First-principles data

## rhombohedral scandium bismuth iron oxide ScBi2FeO6 (#146), (0001) plane strained biaxially by +2%
HSE06 results
calculated Eg: 3.29 eV

## cubic rubidium fluoride RbF (#225), uniaxial strain ∥ [110]: +2%, transverse dimensions constant
LDA results
calculated Eg: 5.57 eV
experiment: unstrained RbF (rock salt, Fm-3m): band gap = 10.3 eV (mostly low-temperature values)

## monoclinic Zr3Ge3N8 (#5), (100) plane strained biaxially by +0.5%
r2SCAN results
calculated Eg: 1.99 eV

## MoSeTe (P63mc), +1% biaxial strain in the (0001) plane
HSE06@PBE results
calculated Eg: 1.01 eV

## Ta2O5 (Cmmm)
HSE06@PBE results
calculated Eg: 3.96 eV
experiment: Ta2O5 (Amm2): band gap = 4.0 eV (powder, diffuse reflectance)

## AgBiCrMoO8 (I-4), -2% biaxial strain in the (110) plane
LDA results
calculated Eg: 1.37 eV

## orthorhombic lanthanum lutetium aluminum oxide La2LuAl3O9 (#65)
PBE results
calculated Eg: 3.37 eV

## Mo2SeS3, 2D sheet
r²SCAN+rVV10 results
calculated Eg: 1.90 eV

## monoclinic hafnium zirconium chloride HfZrCl8 (#3), (001) plane strained biaxially by +1.5%
GLLB-SC results
calculated Eg: 6.06 eV

## tetragonal calcium selenide CaSe2 (#139)
PBEsol+D3 results
calculated Eg: 0.00 eV

## KSrI3 (Pm-3m), at 1.5 GPa
HSE06@PBE results
calculated Eg: 4.06 eV

## AgCl (P63/mmc)
HSE06@PBE results
calculated Eg: 2.82 eV
experiment: AgCl (Fm-3m): band gap = 3.28 eV

## monoclinic cobalt vanadium zirconium silicide Co4VZrSi4 (#12)
optB86b-vdW results
calculated Eg: 0.00 eV

## cubic SnHf3O4H6 (#225), under an applied pressure of 12 GPa
PBE0@PBE results
calculated Eg: 2.52 eV

## trigonal Sn2GeSeTe2 (#164), sheared by +3.6% between the [0001] and [1-100] axes
PBE0 results
calculated Eg: 0.00 eV

## ZrO2 (Pca21), +2% biaxial strain in the (001) plane
PBEsol results
calculated Eg: 3.85 eV
experiment: unstrained ZrO2 (phase not stated): band gap = 5.8 eV